monoclinic ordered Mg0.25Cd0.5Zn0.25O (space group Pm) | GGA-PBEsol | ΔE_f -1.5 eV atom⁻¹
T′-La2CuO4 (space group I4/mmm) | r²SCAN | ΔE_f -2.9 eV atom⁻¹
Ni5Sn (space group R32) | HSE | ΔE_f 0.0 eV atom⁻¹
tetragonal Ga2Te5 (space group I4/m) | r²SCAN | ΔE_f -0.3 eV atom⁻¹
Ru5Ni (space group P-6m2) | mBEEF | ΔE_f 0.1 eV atom⁻¹
Ti2N (space group R-3m) | SOGGA | ΔE_f -1.4 eV atom⁻¹; vs measured: Ti2N (P42/mnm): formation enthalpy -397.4 kJ/mol, or -1.373 eV/atom (handbook value quoted as experimental)
LiHgN (space group R3m) | PET-OMat-S (machine-learned potential) | ΔE_f -0.2 eV atom⁻¹
rhombohedral AgSiP (space group R3m) | RPA@r2SCAN | ΔE_f 0.0 eV atom⁻¹
BaCaIn2AsP (space group C2/m) | HSE | ΔE_f -0.7 eV atom⁻¹
BeCuP (space group F-43m) | HSE | ΔE_f -0.2 eV atom⁻¹
tetragonal SrZrPt2 (space group P4/mmm) | r²SCAN | ΔE_f -1.0 eV atom⁻¹
rhombohedral ordered Cd0.4Hg0.2Zn0.4S (space group R3m) | MACE-MPA-0 (machine-learned potential) | ΔE_f -0.6 eV atom⁻¹
tetragonal Cd4SrO5 (space group I4/m) | HSE (remark: doubtful: it includes the strain energy of another functional's geometry) | ΔE_f -1.4 eV atom⁻¹
Na2InGaSe4 (space group I-4) | AM05+SOC (remark: doubtful: it includes the strain energy of another functional's geometry) | ΔE_f -0.8 eV atom⁻¹
Ru3GeSi2 (space group P4/mmm) | r²SCAN | ΔE_f -0.5 eV atom⁻¹
orthorhombic LaYMn2Fe2P4 (space group C222) | r²SCAN | ΔE_f -0.8 eV atom⁻¹
monoclinic Ag3ScIn2Se6 (space group C2/m) | PET-OMat-S (machine-learned potential) | ΔE_f -0.6 eV atom⁻¹
tetragonal Ag2HgGeTe4 (space group I-4) | r2SCAN+D3(BJ)+SOC | ΔE_f -0.1 eV atom⁻¹
Nb2Co3Cu (space group R-3m) | AM05 (remark: doubtful: it includes the strain energy of another functional's geometry) | ΔE_f -0.1 eV atom⁻¹
tetragonal TiRh2Al (space group I4/mmm) | GGA-PBEsol | ΔE_f -1.0 eV atom⁻¹
rhombohedral InBiTe2 (space group R3m) | PET-MAD-S 1.6 (machine-learned potential) | ΔE_f -0.3 eV atom⁻¹
BeZn4Se4Te (space group Cm) | GGA-PBEsol | ΔE_f -0.6 eV atom⁻¹
tetragonal Ca4AsPO (space group I4mm) | MS2 (remark: doubtful: it includes the strain energy of another functional's geometry) | ΔE_f -1.8 eV atom⁻¹
tetragonal PdAuZn (space group I4mm) | PET-OMAD-S (machine-learned potential) | ΔE_f -0.4 eV atom⁻¹